{"formula": "InBiS2", "sg": "R-3m", "case": "(0001) biaxial strain, ε = +1.6%", "xc": "optPBE-vdW", "volume [Å³/atom]": 27.4}
{"formula": "BaFeRhO6", "sg": "P312", "xc": "HSE06", "remark": "doubtful", "calculated band gap [eV]": 1.62}
{"formula": "Mg5HgO6", "sg": "C2/m", "xc": "PBEsol", "volume [Å³/atom]": 10.3}
{"formula": "MgLaNi2Sb2", "sg": "P-3m1", "case": "on the lattice of MgLaNi2As2", "xc": "PBEsol", "density of states within about 0.2 eV of the Fermi level [states/eV per atom]": 0.461}
{"formula": "SrPbGeSe4", "sg": "Ama2", "case": "+3.6% shear strain between [100] and [010]", "xc": "HSE06", "calculated band gap [eV]": 2.23}
{"formula": "NbTiPt2S8", "sg": "C2/m", "xc": "r2SCAN+rVV10", "volume [Å³/atom]": 19.4}
{"formula": "SbPTe2S4", "sg": "P1", "case": "cell parameters taken from AsPTe2S4", "xc": "HSE06", "calculated band gap [eV]": 1.33}
{"formula": "In3S4", "sg": "Fd-3m", "case": "(001) biaxial strain, ε = +1%", "xc": "PBEsol", "volume [Å³/atom]": 23.9, "lab value": "unstrained In3S4 (Fd-3m): volume 22.02 Å³/atom (diffraction)"}